Calculated properties

SevenNet-0 (machine-learned potential) gives Pd₅Ni (space group P4/mmm, No. 123) a G_H of 50.37 GPa, a Hill-averaged Young's modulus of 137.3 GPa, a stiffness matrix element C11 of 258.8 GPa, a stiffness matrix element C12 of 87.57 GPa, a stiffness matrix element C13 of 155.8 GPa and a stiffness matrix element C33 of 191.7 GPa.
LAK gives SrPdAu4 (space group F-43m) a volume of 21.8 Å³/atom.
r2SCAN meta-GGA predicts that In2Ga4AlP7 (space group Imm2) has a lowest q = 0 optical phonon frequency ν_opt (minus sign if imaginary) of 53.36 cm-1, an average ε_∞ of 9.175 and a n_avg (long-wavelength limit, mean over directions) of 3.029.
r2SCAN meta-GGA gives VRh (space group P4/mmm, No. 123) (remark: without LO-TO splitting) a highest phonon wavenumber at q = 0 (without LO–TO splitting) of 256 cm-1.
r2SCAN meta-GGA gives InAl₃AsSb₃ (space group R3m, No. 160) (using the InAl₃PSb₃ cell parameters) a lowest q = 0 optical phonon frequency ν_opt (minus sign if imaginary) of 55.35 cm-1.
PET-OMAD-S (machine-learned potential) predicts that SnTe (space group R3m) has a G_H of 21.60 GPa, a Hill-averaged Young's modulus of 55.52 GPa, an energy relative to the rock-salt phase of 0.44 meV/atom, a VRH Poisson's ratio of 0.285, a v_L (polycrystal) of 3.299 km s⁻¹ and an aggregate shear-wave velocity V_S of 1.808 km s⁻¹. In the lab, SnTe (Fm-3m) shows a shear modulus of 20.8 GPa (isotropic average of measured elastic constants), a Young's modulus of 51.2 GPa (ultrasonic pulse echo), a Poisson's ratio of 0.3 (ultrasonic pulse echo), a longitudinal speed of sound of 3250 m/s (ultrasonic pulse echo) and a transverse speed of sound of 1838 m/s, or 1.838 km/s.
r2SCAN meta-GGA predicts that Cu₃AsSe₄ (space group P4̄3m, No. 215) has a volume of 21.4 Å³/atom.
SevenNet-l3i5 (machine-learned potential) predicts that HfRh₂Cu (space group Fm3̄m, No. 225) has a lowest q = 0 optical phonon frequency ν_opt (minus sign if imaginary) of 104.0 cm-1.
HSE06 hybrid DFT gives CuTi₂SbP₂ (space group Pmm2, No. 25) a volume of 15.9 Å³/atom.
HSE06 hybrid DFT gives Li₃PTeSe₃ (space group Cm, No. 8) (+0.75% biaxial strain parallel to (100)) a computed energy band gap of 2.48 eV.
DFT (PBEsol) gives V₃Ge₂Sn (space group P3m1, No. 156) (remark: doubtful) a net magnetic moment μ of 0.30 Bohr magnetons per atom.
DFT-LDA gives AgCd₂AlTe₄ (space group I4̄2m, No. 121) ((001) in-plane biaxial strain of +3%, no out-of-plane cell relaxation) an E(ε) − E(0) of 16.92 meV/atom and an average in-plane normal stress (+ tensile, − compressive) of 2.848 GPa.
vdW-DF-cx gives Fe₃Co₂ (space group Fmmm, No. 69) a net magnetic moment μ of 2.16 Bohr magnetons per atom.
ωB97X predicts that ordered SrSe₀.₇₅Te₀.₂₅ (space group I4/mmm, No. 139) (using the Ba₄Se₃Te cell parameters) has a computed energy band gap of 7.10 eV.
PET-MAD-S 1.6 (machine-learned potential) gives Sc₂Ge (space group P4/nmm, No. 129) a G_H of 49.37 GPa, a Hill-averaged Young's modulus of 121.0 GPa, a stiffness matrix element C11 of 110.3 GPa, a stiffness matrix element C12 of 47.57 GPa, a stiffness matrix element C13 of 46.57 GPa and a stiffness matrix element C33 of 172.1 GPa.
PBE0 predicts that Cd₂Zn₂S₃Te (space group P3m1, No. 156) (using the Mg₂Zn₂S₃Te cell parameters) has a computed energy band gap of 1.19 eV.
HSE06 hybrid DFT predicts that ZnInGaTe₃S (space group P1, No. 1) has a highest phonon frequency at q = 0 for the cell used in the calculation of 308.1 cm-1 and an energy relative to the composition-weighted average of ZnInGaTe₄ and ZnInGaS₄ in their I4̄ forms of 24.29 meV/atom.
DFT (PBEsol) predicts that Cr₄NiGaS₈ (space group F4̄3m, No. 216) has a net magnetic moment μ of 0.76 Bohr magnetons per atom.
r2SCAN meta-GGA gives PdNiIn₃ (space group P3m1, No. 156) a room-temperature resistivity of 8.1 μΩ·cm.
r2SCAN meta-GGA predicts that LiHg₂TlSe₃S (space group Cm, No. 8) has a S–neighbour distance averaged over the 4 closest atoms of 2.535 Å and a Se–neighbour distance averaged over the 4 closest atoms of 2.644 Å.
r2SCAN meta-GGA predicts that Ga2AlBP4 (space group R3m) (-2.25% biaxial strain in the (11-20) plane) has an out-of-plane strain normal to (112̄0) of 1.460 %.
PET-MAD-S 1.6 (machine-learned potential) predicts that Cu3Au-type Pt₃Cd has a volume of 16.1 Å³/atom.
DFT-LDA gives Rb2H2S (space group C2/c) a computed energy band gap of 3.08 eV.
HSE12 predicts that YSc₂InN (space group P4/mmm, No. 123) (+1.5% strain applied along the [110] axis) (remark: without LO-TO splitting) has a highest phonon wavenumber at q = 0 (without LO–TO splitting) of 485 cm-1.